First-principles data

HSE06+D3 run on O in No. 63 finished: atomic volume = 12.3 Å³/atom
GGA-PBEsol run on MnFePt2Ni4 in No. 25 finished: atomic volume = 12.1 Å³/atom
HSE06 hybrid DFT run on HfAu5 in Cmmm finished: DOS within ~0.2 eV of EF = 0.360 states/eV per atom
r2SCAN meta-GGA run on PdNi5Te6Se2 in R3m, +2% biaxial strain in the (0001) plane, other dimensions held finished: DOS within ~0.4 eV of EF = 0.614 states/eV per atom, total energy per atom referenced to zero strain = 8.889 meV per atom, average in-plane normal stress (+ tensile, − compressive) = 3.372 GPa
TASK run on MgGa2SiN4 in No. 121 finished: electron band mass = 0.29 m₀
GGA-PBEsol run on Zr2Ni7 in No. 12 finished: calculated Eg = 0.00 eV
r²SCAN+rVV10 run on Cd2CoC10N4O8H14Cl4 in No. 2 finished: total magnetic moment per atom = 0.07 μ_B/atom
r2SCAN meta-GGA run on PNi2GaO6 in No. 146 finished: atomic volume = 9.0 Å³/atom
WC run on Sc2Ni4AlSi3 in No. 115 finished: DOS within ~0.2 eV of EF = 0.582 states/eV per atom
WC run on CsRbLa2O4 in No. 187 finished: hole effective mass (harmonic mean over directions) = 1.596 m₀
GGA-PBEsol run on Ba4Hf3O10 in I4/mmm, -3% uniaxial strain along [001] finished: atomic volume = 14.8 Å³/atom
PBE0-1/3 run on Cd3HgTe4 in Pc finished: calculated Eg = 2.17 eV [measured: Cd0.75Hg0.25Te (alloy, F-43m): optical gap 1.15 eV (film, electrodeposited as x = 0.72, annealed at 300 C with Hg loss, optical absorption)]
vdW-DF-cx run on HfOI2 in No. 160, at 1 GPa finished: calculated direct gap Eg,dir = 1.057 eV
DD-r²SCANH run on LiHfCoGe in F-43m, on the lattice of LiHfIrGe finished: total magnetic moment per atom = 0.00 μ_B/atom
rVV10 run on Bi2CF2 in No. 164 finished: C44 = 40.65 GPa, νH = 0.340
r2SCAN meta-GGA run on Mg4CdZnS6 in No. 10, at 8 GPa finished: hole effective mass (harmonic mean over directions) = 0.728 m₀
SevenNet-0+D3(BJ) (machine-learned potential) run on Ag2SbOF5 in Imm2 finished: formation energy = -1.53 eV/atom
rev-vdW-DF2 run on C10H8Br2Cl2As2Pt in P-1 (remark: doubtful: it includes the strain energy of another functional's geometry) finished: formation energy = 0.02 eV/atom
GGA-PBEsol run on scheelite LuNbO4 in No. 88, +0.8% biaxial strain in the (001) plane finished: atomic volume = 11.8 Å³/atom
TPSSh run on S in C2/c, +1.5% biaxial strain in the (100) plane finished: calculated direct gap Eg,dir = 3.159 eV
DFT-LDA run on BiTe in No. 225 finished: DOS within ~0.4 eV of EF = 0.771 states/eV per atom
rev-vdW-DF2 run on TiNbSi2As2 in No. 99 finished: DOS within ~0.2 eV of EF = 0.315 states/eV per atom
PBEsol+DMFT run on Fe5Sn2Ge in No. 139 finished: largest long-lived d-shell local moment in the paramagnetic state = 2.413 μB, maximum equal-time d-shell moment = 2.642 μB
GGA-PBEsol run on Nb5MoC3N3 in No. 156 finished: atomic volume = 10.8 Å³/atom
r2SCAN meta-GGA run on Fe3Sn in Pm-3n finished: DOS within ~0.2 eV of EF = 0.348 states/eV per atom, DOS spin polarization near EF = -36.64 %, max. atomic spin moment ms = 2.840 μB [measured: Fe3Sn (P63/mmc): ordered moment 2.27 μB (single crystal, for Fe, 2 K, SQUID saturation magnetisation per Fe)]
HSE06 hybrid DFT run on UBC in Cmcm, +0.8% biaxial strain in the (001) plane finished: DOS within ~0.2 eV of EF = 0.568 states/eV per atom, total energy per atom referenced to zero strain = 2.414 meV per atom, average in-plane normal stress (+ tensile, − compressive) = 4.292 GPa
MACE-MPA-0 (machine-learned potential) run on NaAuS2 in No. 12 finished: lowest optical-branch frequency at the BZ center (negative for an imaginary mode) = 61.58 1/cm
PET-OMAD-S (machine-learned potential) run on YAuZn in No. 62 finished: bulk modulus = 89 GPa
PET-OMat-S (machine-learned potential) run on Pb2Si7C in No. 160 finished: C44 = 34.52 GPa, νH = 0.261, polycrystalline longitudinal sound velocity = 5.094 km s⁻¹, polycrystalline transverse sound velocity = 2.896 km s⁻¹, elastic-constant Debye temperature TD = 342.8 K
PET-MAD-S 1.6+D3(BJ) (machine-learned potential) run on K2ScTlBr6 in R3 finished: formation energy = -1.96 eV/atom
v2-sregTM run on As2S2Se in No. 160 finished: hole effective mass (harmonic mean over directions) = 0.485 m₀
PET-OMAD-S (machine-learned potential) run on In2AlP3 in No. 12, +2.25% biaxial strain in the (001) plane, other dimensions held finished: total energy per atom referenced to zero strain = 10.26 meV per atom, average in-plane normal stress (+ tensile, − compressive) = 3.608 GPa